Calculated properties

At the PBE0-1/3 level, chalcopyrite magnesium germanium diarsenide (+2.4% isotropic strain within the (100) plane) shows a theoretical energy gap of 2.5 eV.

At the PBEsol level, InAl$_3$BSb$_5$ [R3m, rhombohedral] shows a theoretical energy gap of 0.0 eV.

At the PBEsol+DMFT level, TiNbC [P$\bar{3}$m1, trigonal] (P$\bar{3}$m1 site ordering, fraction of unlike pairs = 25%) shows a theoretical energy gap of 0.0 eV.

At the PBEsol+DMFT level, Sn$_2$TiS$_3$Te$_3$ [P3m1, trigonal] shows a theoretical energy gap of 0.0 eV.

According to r2SCAN0, BaMgO$_2$ [P4/nmm, tetragonal] has a theoretical energy gap of 5.2 eV.

At the SCAN level, alpha-cristobalite GeO2 [P41212] shows a theoretical energy gap of 3.8 eV. In the lab, GeO2 (rutile, P42/mnm) shows a band gap of 4.68 eV.

According to PBEsol, NiCuH6 [R-3] has a theoretical energy gap of 0.0 eV.

According to N12-SX, nickel monosilicide [Pmmn, orthorhombic] (+3.38% shear, axes [001] and [010]) has a theoretical energy gap of 0.0 eV. As measured, unstrained NiSi (Pnma) has a band gap of 0 eV (a metal, no gap).

At the GW (G₀W₀@HSE06) level, FeO$_4$ [I$\bar{4}$2m, tetragonal] (fixed RuO$_4$ cell) shows a theoretical energy gap of 4.5 eV.

According to HSE06, YInPt$_2$O$_7$ [Imma, orthorhombic] has a theoretical energy gap of 3.6 eV.

At the LDA level, YbCo$_2$Ga$_2$ [I4/mmm, tetragonal] (-1% isotropic strain within the (001) plane) (remark: 4f levels left out) shows a theoretical energy gap of 0.0 eV.

At the rev-vdW-DF2 level, La$_4$Al$_3$In [C2/m, monoclinic] shows a theoretical energy gap of 0.0 eV.

According to HSE06, GdCuF6 [R-3m] (on the lattice of LaCuF6) has a theoretical energy gap of 3.1 eV.

According to vdW-DF2, BeSnPSb [Cc, monoclinic] (fixed BeSnPAs cell) has a theoretical energy gap of 0.0 eV.

According to HSE06, ZrFeCo$_4$ [F$\bar{4}$3m, cubic] (-2.4% isotropic strain within the (001) plane) has a theoretical energy gap of 0.0 eV.

According to HSE06, zinc metagermanate ilmenite (+3% shear, axes [1$\bar{1}$00] and [0001]) has a theoretical energy gap of 4.4 eV.